Computed values

At the r2SCAN-L level, Hf2Sn in Cmmm ((100)-plane biaxial strain: -1%) shows a density of states within about 0.2 eV of the Fermi energy of 0.657 states/eV per atom.

According to AM05, MnGaGe in P4/nmm (-2.4% strain along [100], no Poisson relaxation) (remark: doubtful) has an energy relative to the unstrained structure of 5.249 meV per atom.

At the DFT-r2SCAN level, Cu2MgGeSe4 in I-4 shows a crystallographic density Dx of 4.951 g/cm3, a mean nearest-neighbour distance of 2.427 Å, a length of lattice vector a of 5.646 Å, a lattice parameter c of 11.36 Å and an average distance from the Mg site to its 4 nearest neighbors of 2.558 Å.

At the optPBE-vdW level, Cu3In3SiSe8 in P-4 shows a computed E_gap of 0.2 eV.

In the lab, unstrained ScCuO2 (R-3m) shows a volume of 12.75 Å³/atom (diffraction). According to DFT-PBEsol, 3R-ScCuO2 (-3.6% uniaxial deformation along [0001]) has a volume of 13 Å3/atom.

At the AM05 level, Ca2CdSnN in P4/mmm (remark: doubtful: it includes the strain energy of another functional's geometry) shows a formation energy of -0.5 eV per atom.

At the DFT-r2SCAN level, Pt5Au in P4/mmm ((001)-plane biaxial strain: -1.2%) shows a length of lattice vector a of 2.759 Å, a lattice parameter c of 12.26 Å, a crystallographic density Dx of 20.86 g/cm3, a mean nearest-neighbour distance of 2.759 Å, a minimum first-shell coordination distance d_min of Pt of 2.759 Å and a maximum distance from Pt to its first-shell neighbors of 2.896 Å.

According to DFT (LDA), Ni3Sn in I4/mmm (remark: doubtful: it includes the strain energy of another functional's geometry) has an energy per atom referenced to the Pm-3m structure of 23.44 meV per atom.